Computed values

Formula  Symmetry  Theory  Remark  Theoretical VBM–CBM gap [eV]  measured
Cs₃In₆Cl  Pm-3m, No. 221  HSE06  -  0.00  -
Sr₃Mg₂Cu₂P₄  P-3m1, No. 164  HSE06  -  0.98  -
ErS2  Pnma  HSE06  4f levels left out  0.00  -
bismuth selenoiodide  Pnma, No. 62  HSE06  -  2.18  band gap = 1.29 eV (powder, diffuse reflectance)
Cs₂KTlBr₆  Fm-3m, No. 225  HSE06  -  2.60  -
TlMnFeSe₃  C222₁, No. 20  r2SCAN  -  0.69  -
K2Pt2Bi  Immm  r2SCAN  -  0.00  -
defect chalcopyrite mercury thiogallate  -  r2SCAN  -  2.05  band gap = 2.84 eV (defect chalcopyrite, 298 K)
Li₅PS  P6₃/mmc, No. 194  r2SCAN+rVV10  -  2.11  -
FeTiO3  Cmcm  r2SCAN+U  -  1.22  -
Ag2BeSiO4  I-4  r2SCAN  -  1.48  -
Ca2GaTaO6  R-3  HSE06  -  6.16  -
Cu₂AlS₂Cl  I-4m2, No. 119  r2SCAN+rVV10  -  1.58  -
Cs₂RbCl₃  P-3m1, No. 164  DD-r2SCANH with spin-orbit coupling  -  8.51  -
Sr₂AlAsO₆  Fm-3m, No. 225  TASK  -  3.04  -
Ra₂ZnBi₂  Ibam, No. 72  HSE06  -  0.78  -
PbAc2MnO6  P21/c  HSE06  -  1.95  -
CsNdS₂  P6₃/mmc, No. 194  HSE06  4f levels left out  3.00  -
Rb₂MnSe₂  Ibam, No. 72  HSE06  -  3.13  -
KLiUF₈  I-4, No. 82  r2SCAN+U  -  3.11  -
Y₅Pd₂Bi  I4/mcm, No. 140  r2SCAN  -  0.00  -
NaRuWO₆  P2₁, No. 4  r2SCAN+U  -  0.26  -
Gd2W3O12  C2/c  r2SCAN+U  -  4.25  -
RbTlTe  P21/m  HSE06  -  1.61  -
TiVB3  Cmcm  r2SCAN  -  0.00  -
ZnMn₆O₇  R-3, No. 148  r2SCAN+U  -  1.82  -
RbInS₂  I4/mcm, No. 140  r2SCAN  -  2.69  -
gadolinium oxyfluoride  I4/m, No. 87  r2SCAN  -  5.00  -
Li₁₀N₃Br  P-6m2, No. 187  HSE06  -  2.48  -
Ca2PbCl6  P-62m  DD-RSH-CAM with spin-orbit coupling  -  5.28  -
AgBiS2  Pnma  HSE06  -  1.77  AgBiS2 (alloy, Fm-3m): band gap = 0.79 eV (photothermal deflection spectroscopy)
CaAg₂ZrF₈  I-4, No. 82  r2SCAN  -  2.85  -